Calculated properties

Ca2SF2 (P-3m1, #164) ([0001]–[1-100] shear strain: +4.5%) was studied in r²SCAN+D4, where its softest optical mode frequency at q = 0 (negative if unstable) equals 151.4 cm-1, its average ε_∞ equals 3.183 and its n_∞ (orientational average) equals 1.784.

Within GGA-PBEsol, Zn2TiSnO6 (R3, #146) (in the unit cell of Zn2TiGeO6) is found to have a softest optical mode frequency at q = 0 (negative if unstable) of 125.4 cm-1.

TiTa2Cr (P4/mmm, #123) was studied in HSE, where its softest optical mode frequency at q = 0 (negative if unstable) equals 72.30 cm-1.

Within r²SCAN, K2GeBr4 (C2/m, #12) (-1% isotropic strain within the (001) plane) is found to have a softest optical mode frequency at q = 0 (negative if unstable) of -64.95 cm-1, an average ε_∞ of 3.768 and a n_∞ (orientational average) of 1.941.

Within PET-OMat-S (machine-learned potential), Sr2AuNi2 (Immm, #71) is found to have a softest optical mode frequency at q = 0 (negative if unstable) of 79.45 cm-1.

Experimentally, Al2O3 (R-3c) has a thermal conductivity of 30 W/(m K) (300 K). Experimentally, Al2O3 (corundum, R-3c) has a thermal conductivity of 0.3 W/(cm K), or 30 W/(m K) (in the basal plane, 298 K). Experimentally, Al2O3 (sapphire, R-3c) has a thermal conductivity of 42 W/(m K) (single crystal, along c). Al2O3 (R-3, #148) was studied in r²SCAN, where its softest optical mode frequency at q = 0 (negative if unstable) equals 286.8 cm-1, its average κ_L at room temperature equals 25.11 W m-1 K-1, its κ_L perpendicular to c at room temperature equals 27.58 W m-1 K-1, its lattice thermal conductivity in the c direction at room temperature equals 20.17 W m-1 K-1 and its Tr(κ_L)/3 at room temperature with zero isotopic mass variance equals 25.13 W m-1 K-1.

Within WC, HfCuRhIn (F-43m) is found to have a softest optical mode frequency at q = 0 (negative if unstable) of 110.2 cm-1.

Within SevenNet-l3i5+D3(BJ) (machine-learned potential), CsNaO (P4/nmm, #129) is found to have a softest optical mode frequency at q = 0 (negative if unstable) of 31.98 cm-1.

Within r²SCAN, BaHgIn3 (I-4m2, #119) is found to have a softest optical mode frequency at q = 0 (negative if unstable) of 23.46 cm-1.

ordered SnSe0.5Te0.5 (R-3m, #166) (in the unit cell of Pb2SeTe) was studied in r²SCAN, where its softest optical mode frequency at q = 0 (negative if unstable) equals -80.61 cm-1.

Within PBEsol+D3, chalcopyrite CuAlTe2 (-1.6% isotropic strain within the (001) plane) is found to have a softest optical mode frequency at q = 0 (negative if unstable) of 49.19 cm-1.

Ga2Al3O8 (C2/m, #12) (-2% isotropic strain within the (010) plane) was studied in SevenNet-0 (machine-learned potential), where its softest optical mode frequency at q = 0 (negative if unstable) equals 142.1 cm-1.

AgF2 (P21/c, #14) (-0.5% isotropic strain within the (001) plane) was studied in GGA-PBEsol, where its softest optical mode frequency at q = 0 (negative if unstable) equals 54.77 cm-1.

Within GGA-PBEsol, IrCu2 (C2/m, #12) is found to have a softest optical mode frequency at q = 0 (negative if unstable) of 87.19 cm-1.

Within GFN1-xTB (tight binding), In5GaP5As (P3m1, #156) (+2% isotropic strain within the (11-20) plane) is found to have a softest optical mode frequency at q = 0 (negative if unstable) of 26.77 cm-1.

Within r²SCAN, Sc2ZrIn (P4/mmm, #123) (-1% isotropic strain within the (001) plane) is found to have a softest optical mode frequency at q = 0 (negative if unstable) of 108.9 cm-1.

Within GGA-PBEsol, wurtzite MgTe (P63mc, #186) is found to have a softest optical mode frequency at q = 0 (negative if unstable) of 36.46 cm-1, an average ε_∞ of 5.596, a n_∞ (orientational average) of 2.366 and a Δn (n_e − n_o) of 0.026.

Within HSE, ZrWCoSi2 (I-4m2, #119) (-3% isotropic strain within the (110) plane) (remark: doubtful) is found to have a softest optical mode frequency at q = 0 (negative if unstable) of 123.5 cm-1.

BaPb3O4 (I4mm) was studied in MACE-MPA-0 (machine-learned potential), where its softest optical mode frequency at q = 0 (negative if unstable) equals 51.74 cm-1.

HfZr3V4N4 (I4mm) was studied in GGA-PBEsol, where its softest optical mode frequency at q = 0 (negative if unstable) equals 149.7 cm-1.

Measurements on unstrained Si (diamond, Fd-3m) find a thermal conductivity of 1.5 W/(cm K), or 150 W/(m K). Measurements on unstrained Si (fcc, Fd-3m) find a thermal conductivity of 148 W/(m K) (298 K). Within PET-MAD-S 1.6 (machine-learned potential), 2H-Si (-0.5% strain applied along the [0001] axis) is found to have a softest optical mode frequency at q = 0 (negative if unstable) of 117.6 cm-1, an average κ_L at room temperature of 130.4 W m-1 K-1, a κ_L perpendicular to c at room temperature of 130.7 W m-1 K-1, a lattice thermal conductivity in the c direction at room temperature of 129.9 W m-1 K-1 and a Tr(κ_L)/3 at room temperature with zero isotopic mass variance of 139.6 W m-1 K-1.

Within HSE, SrBiAsO6 (P312, #149) (+2.4% equibiaxial strain in (0001), other strain components zero) is found to have a softest optical mode frequency at q = 0 (negative if unstable) of 106.6 cm-1.

Within CHGNet 0.3.0 (machine-learned potential), CdSnS2 (C2/m, #12) (+2.4% equibiaxial strain in (001), other strain components zero) is found to have a softest optical mode frequency at q = 0 (negative if unstable) of -120.5 cm-1.

Within r²SCAN, MoAs2 (C2/m, #12) (+1.6% isotropic strain within the (001) plane) is found to have a softest optical mode frequency at q = 0 (negative if unstable) of 139.7 cm-1.

AlAsGeSe (P3m1, #156) was studied in rVV10, where its softest optical mode frequency at q = 0 (negative if unstable) equals 59.02 cm-1.

Within GGA-PBEsol, CdSb2 (I4122, #98) is found to have a softest optical mode frequency at q = 0 (negative if unstable) of 33.04 cm-1.

Al2S3 (C2/m) (on the lattice of Ga2S3) was studied in HSE06+D3(BJ), where its softest optical mode frequency at q = 0 (negative if unstable) equals 65.36 cm-1.

Within DFT-LDA, Na2CaHfTe4 (P2/m, #10) is found to have a softest optical mode frequency at q = 0 (negative if unstable) of 42.48 cm-1.

Within GGA-PBEsol, V2IrC (R3m, #160) (-0.5% strain applied along the [11-20] axis) is found to have a softest optical mode frequency at q = 0 (negative if unstable) of 115.6 cm-1.

CdTiSeO6 (P312, #149) was studied in r²SCAN, where its softest optical mode frequency at q = 0 (negative if unstable) equals 74.83 cm-1.

Within HSE, BaPb2SnTe4 (P4/mmm, #123) is found to have a softest optical mode frequency at q = 0 (negative if unstable) of -57.27 cm-1.

Within AM05, LaIn2O4I (P4/mmm, #123) is found to have a softest optical mode frequency at q = 0 (negative if unstable) of -66.34 cm-1.